DFT results

CdO (Fm-3m, no. 225) by rev-vdW-DF2 (remark: the same as without the splitting, since it is a metal in rev-vdW-DF2) => highest phonon frequency as q → 0 including the nonanalytic term 250 cm⁻¹ [experiment: zone-centre LO phonon = 527 cm⁻¹ (cubic)]
CoF2 (P42/mnm) by PBE+U => E_f -2.4 eV per atom [experiment: formation enthalpy = -692 kJ/mol (single crystal, 298 K)]
Cs2PdSe8 (I41/acd) by r2SCAN+rVV10 => cohesive energy (E_c) 3.09 eV per atom
Cs2Se8Sn3Zn (P212121, no. 19) by rev-vdW-DF2 => calculated energy gap 0.9 eV [experiment: band gap = 2.12 eV (orthorhombic)]
YAG (Y3Al5O12) (Ia-3d) by vdW-DF3-opt2 => v_L 8.43 km/s, shear sound velocity 4.85 km/s, characteristic Debye temperature Θ 724 K [experiment: longitudinal speed of sound = 8.6 km/s (Voigt-Reuss-Hill average of measured elastic constants), transverse speed of sound = 4.95 km/s, Debye temperature = 754 K (cubic, single crystal)]
delafossite LaCuO2 (R-3m) by HSEsol (remark: the highest of several in any direction) => LO(Γ) frequency 720 cm⁻¹
Ca3Cr2Si3O12 (Ia-3d) by r2SCAN+D3 => unit-cell edge length a 11.964 Å [experiment: a = 11.988 Å (garnet)]
NaS2Yb (R-3m, no. 166) by HSE06+D3 (remark: in its own antiferromagnetic order) => magnetization M 0.0 μB per atom [experiment: saturation moment per atom = 0.4 μB (in a saturating field, in the basal plane, high-field magnetization)]